Computed values

SevenNet-l3i5 (machine-learned potential) run on Ba2AsPBr2 (P1), 1 + 1 superlattice finished: shear modulus (Hill average) = 10.46 GPa, Young's modulus (Hill average) = 28.25 GPa, highest zone-centre vibration of the computed cell = 288.3 cm⁻¹, Poisson's ratio (Hill average) = 0.350, longitudinal speed of sound in a polycrystal = 3.220 km/s, transverse speed of sound in a polycrystal = 1.545 km/s
PBE+D3(BJ) run on HfSeS (P-3m1), 4 + 4 superlattice finished: shear modulus (Hill average) = 28.07 GPa, Young's modulus (Hill average) = 67.93 GPa, elastic constant C11 = 132.0 GPa, elastic constant C12 = 24.66 GPa, elastic constant C13 = 9.29 GPa, elastic constant C33 = 47.53 GPa
PET-OMat-S (machine-learned potential) run on MgZnCd2Te4 (Pmm2), 1 + 1 superlattice finished: shear modulus (Hill average) = 14.14 GPa, Young's modulus (Hill average) = 37.51 GPa, Poisson's ratio (Hill average) = 0.327, longitudinal speed of sound in a polycrystal = 3.306 km/s, transverse speed of sound in a polycrystal = 1.678 km/s, elastic Debye temperature = 172.7 K
PET-OMat-S (machine-learned potential) run on Hf₃CN (R-3) finished: shear modulus (Hill average) = 109.3 GPa, Young's modulus (Hill average) = 275.8 GPa, elastic constant C11 = 340.3 GPa, elastic constant C12 = 127.2 GPa, elastic constant C13 = 108.6 GPa, elastic constant C33 = 364.3 GPa
PET-OMat-S (machine-learned potential) run on MnCrRhCo (P4/mmm), 2 + 2 superlattice finished: shear modulus (Hill average) = 80.33 GPa, Young's modulus (Hill average) = 212.2 GPa
SevenNet-l3i5 (machine-learned potential) run on YCu₂SiGe (I4mm) finished: shear modulus (Hill average) = 46.67 GPa, Young's modulus (Hill average) = 122.1 GPa, elastic constant C11 = 164.0 GPa, elastic constant C12 = 61.43 GPa, elastic constant C13 = 84.68 GPa, elastic constant C33 = 166.4 GPa
PET-OMat-S (machine-learned potential) run on NbMoCSi (P3m1) finished: shear modulus (Hill average) = 95.16 GPa, Young's modulus (Hill average) = 249.2 GPa, elastic constant C11 = 286.0 GPa, elastic constant C12 = 170.9 GPa, elastic constant C13 = 164.2 GPa, elastic constant C33 = 414.7 GPa
SevenNet-0 (machine-learned potential) run on BeFeNiSi (F-43m) finished: shear modulus (Hill average) = 43.42 GPa, Young's modulus (Hill average) = 121.2 GPa, elastic constant C11 = 225.4 GPa, elastic constant C12 = 178.9 GPa, elastic constant C44 = 65.86 GPa, highest zone-centre vibration of the computed cell = 400.4 cm⁻¹
MACE-MPA-0 (machine-learned potential) run on Li₂BiSbS₄ (P4/mmm), 1 + 1 superlattice finished: shear modulus (Hill average) = 33.07 GPa, Young's modulus (Hill average) = 84.04 GPa, elastic constant C11 = 127.0 GPa, elastic constant C12 = 21.97 GPa, elastic constant C13 = 23.73 GPa, elastic constant C33 = 160.6 GPa
SevenNet-0 (machine-learned potential) run on Zn₂C₂Co₃Ni₃ (R-3m), 1 + 1 superlattice finished: shear modulus (Hill average) = 57.93 GPa, Young's modulus (Hill average) = 158.5 GPa, Poisson's ratio (Hill average) = 0.368, longitudinal speed of sound in a polycrystal = 5.912 km/s, transverse speed of sound in a polycrystal = 2.703 km/s, elastic Debye temperature = 412.4 K
MACE-MPA-0 (machine-learned potential) run on Bi₂AlRuO₆ (R3), 1 + 1 superlattice finished: shear modulus (Hill average) = 40.15 GPa, Young's modulus (Hill average) = 107.0 GPa, highest zone-centre vibration of the computed cell = 575.2 cm⁻¹, Poisson's ratio (Hill average) = 0.333, longitudinal speed of sound in a polycrystal = 4.286 km/s, transverse speed of sound in a polycrystal = 2.146 km/s
DFT (PBEsol) run on NaAgCl₂ (Pmmn), 2 + 2 superlattice finished: shear modulus (Hill average) = 11.38 GPa, Young's modulus (Hill average) = 30.96 GPa, Poisson's ratio (Hill average) = 0.360, longitudinal speed of sound in a polycrystal = 3.614 km/s, transverse speed of sound in a polycrystal = 1.690 km/s, elastic Debye temperature = 205.2 K
Stillinger-Weber (force field) run on Zn4S2TeSe (P-4m2), 1 + 1 superlattice finished: shear modulus (Hill average) = 35.17 GPa, Young's modulus (Hill average) = 93.41 GPa, elastic constant C11 = 153.2 GPa, elastic constant C12 = 59.39 GPa, elastic constant C13 = 70.35 GPa, elastic constant C33 = 112.7 GPa
SevenNet-0 (machine-learned potential) run on FeCuNi2 (P2/m) finished: shear modulus (Hill average) = 59.81 GPa, Young's modulus (Hill average) = 161.1 GPa, highest zone-centre vibration of the computed cell = 279.3 cm⁻¹, Poisson's ratio (Hill average) = 0.347, longitudinal speed of sound in a polycrystal = 5.399 km/s, transverse speed of sound in a polycrystal = 2.613 km/s
SevenNet-0 (machine-learned potential) run on Cd₂ZnSe₂Te (Imm2) finished: shear modulus (Hill average) = 13.20 GPa, Young's modulus (Hill average) = 35.92 GPa, highest zone-centre vibration of the computed cell = 182.7 cm⁻¹, Poisson's ratio (Hill average) = 0.361, longitudinal speed of sound in a polycrystal = 3.363 km/s, transverse speed of sound in a polycrystal = 1.570 km/s
PET-OMat-S (machine-learned potential) run on V₃Mn₃SnPb (P-6m2), 1 + 1 superlattice finished: shear modulus (Hill average) = 54.29 GPa, Young's modulus (Hill average) = 138.6 GPa, elastic constant C11 = 157.3 GPa, elastic constant C12 = 69.42 GPa, elastic constant C13 = 63.75 GPa, elastic constant C33 = 233.6 GPa
MACE-MPA-0 (machine-learned potential) run on Fe₂Co₄MnNi (P4/mmm), 1 + 1 superlattice finished: shear modulus (Hill average) = 67.74 GPa, Young's modulus (Hill average) = 175.4 GPa, elastic constant C11 = 185.9 GPa, elastic constant C12 = 109.4 GPa, elastic constant C13 = 128.4 GPa, elastic constant C33 = 181.3 GPa
PET-OMat-S (machine-learned potential) run on TiCuNiAl (P4mm) finished: shear modulus (Hill average) = 30.52 GPa, Young's modulus (Hill average) = 85.10 GPa, elastic constant C11 = 137.0 GPa, elastic constant C12 = 134.5 GPa, elastic constant C13 = 126.0 GPa, elastic constant C33 = 164.7 GPa
BLYP run on Cu₆PdRhN₂ (P4/mmm), 1 + 1 superlattice finished: shear modulus (Hill average) = 56.95 GPa, Young's modulus (Hill average) = 151.6 GPa
PET-OMAD-S (machine-learned potential) run on ordered PdGe₀.₅Si₀.₅ (Pmn2₁) finished: shear modulus (Hill average) = 53.95 GPa, Young's modulus (Hill average) = 144.3 GPa, highest zone-centre vibration of the computed cell = 361.3 cm⁻¹
PET-OMAD-S (machine-learned potential) run on TaSiC₂ (P6₃mc) finished: shear modulus (Hill average) = 87.20 GPa, Young's modulus (Hill average) = 228.8 GPa, elastic constant C11 = 346.9 GPa, elastic constant C12 = 111.2 GPa, elastic constant C13 = 129.7 GPa, elastic constant C33 = 396.0 GPa
PET-OMAD-S (machine-learned potential) run on Al2SbAs (P-4m2), 3 + 3 superlattice finished: shear modulus (Hill average) = 30.61 GPa, Young's modulus (Hill average) = 78.09 GPa
PET-OMat-S (machine-learned potential) run on SrLaPd₄Ge₄ (Pmmn), 2 + 2 superlattice finished: shear modulus (Hill average) = 30.09 GPa, Young's modulus (Hill average) = 80.74 GPa, Poisson's ratio (Hill average) = 0.342, longitudinal speed of sound in a polycrystal = 4.009 km/s, transverse speed of sound in a polycrystal = 1.966 km/s, elastic Debye temperature = 241.7 K
PET-OMat-S (machine-learned potential) run on Ni₃Sn₂BiSb (Cm), 1 + 1 superlattice finished: shear modulus (Hill average) = 36.82 GPa, Young's modulus (Hill average) = 97.36 GPa, highest zone-centre vibration of the computed cell = 223.0 cm⁻¹, Poisson's ratio (Hill average) = 0.322, longitudinal speed of sound in a polycrystal = 3.893 km/s, transverse speed of sound in a polycrystal = 1.994 km/s
PET-OMAD-S (machine-learned potential) run on gallium antimonide (GaSb) finished: shear modulus (Hill average) = 26.07 GPa, Young's modulus (Hill average) = 66.22 GPa, elastic constant C11 = 70.71 GPa, elastic constant C12 = 36.60 GPa, elastic constant C44 = 34.65 GPa, Poisson's ratio (Hill average) = 0.270; vs observed: shear modulus = 35.4 GPa (zincblende, isotropic polycrystal average), Young's modulus = 85 GPa (polycrystal, 298 K), C11 = 88.3 GPa (zincblende, 300 K), C12 = 40.33 GPa (298 K, ultrasonic wave velocities), C44 = 43.2 GPa (300 K), Poisson's ratio = 0.3 (sphalerite)
PET-OMAD-S (machine-learned potential) run on TiVMo (Imma) finished: shear modulus (Hill average) = 47.53 GPa, Young's modulus (Hill average) = 130.0 GPa, highest zone-centre vibration of the computed cell = 430.4 cm⁻¹, Poisson's ratio (Hill average) = 0.368, longitudinal speed of sound in a polycrystal = 5.711 km/s, transverse speed of sound in a polycrystal = 2.610 km/s
PET-OMat-S (machine-learned potential) run on Re₆GaIr (P4/mmm), 1 + 1 superlattice finished: shear modulus (Hill average) = 67.74 GPa, Young's modulus (Hill average) = 188.6 GPa, Poisson's ratio (Hill average) = 0.392, longitudinal speed of sound in a polycrystal = 4.458 km/s, transverse speed of sound in a polycrystal = 1.879 km/s, elastic Debye temperature = 257.0 K
PET-OMat-S (machine-learned potential) run on La₂PbSn₅ (Pmmm) finished: shear modulus (Hill average) = 27.12 GPa, Young's modulus (Hill average) = 69.25 GPa, highest zone-centre vibration of the computed cell = 131.7 cm⁻¹, Poisson's ratio (Hill average) = 0.277, longitudinal speed of sound in a polycrystal = 3.339 km/s, transverse speed of sound in a polycrystal = 1.856 km/s
RPBE run on rutile (titanium dioxide) finished: shear modulus (Hill average) = 105.8 GPa, Young's modulus (Hill average) = 267.4 GPa, elastic constant C11 = 238.4 GPa, elastic constant C12 = 144.9 GPa, elastic constant C13 = 135.0 GPa, elastic constant C33 = 447.7 GPa; vs observed: shear modulus = 111 GPa (rutile), Young's modulus = 290 GPa (rutile), C11 = 273 GPa (rutile, single crystal, 293 K), C12 = 176.6 GPa (rutile), C13 = 146.6 GPa (rutile, single crystal), C33 = 480 GPa (rutile, 298 K)
PET-OMat-S (machine-learned potential) run on NbCrAlC (P6₃mc) finished: shear modulus (Hill average) = 105.9 GPa, Young's modulus (Hill average) = 258.6 GPa, elastic constant C11 = 288.6 GPa, elastic constant C12 = 80.53 GPa, elastic constant C13 = 99.69 GPa, elastic constant C33 = 255.0 GPa
MACE-MPA-0 (machine-learned potential) run on Pb₃CdTe₂Se₂ (P2₁/m), 2 + 2 superlattice finished: shear modulus (Hill average) = 16.77 GPa, Young's modulus (Hill average) = 43.86 GPa, Poisson's ratio (Hill average) = 0.308, longitudinal speed of sound in a polycrystal = 2.809 km/s, transverse speed of sound in a polycrystal = 1.480 km/s, elastic Debye temperature = 156.6 K
PET-OMat-S (machine-learned potential) run on MnCrNi₂As₂ (Pmm2), 1 + 1 superlattice finished: shear modulus (Hill average) = 26.10 GPa, Young's modulus (Hill average) = 72.54 GPa, highest zone-centre vibration of the computed cell = 295.9 cm⁻¹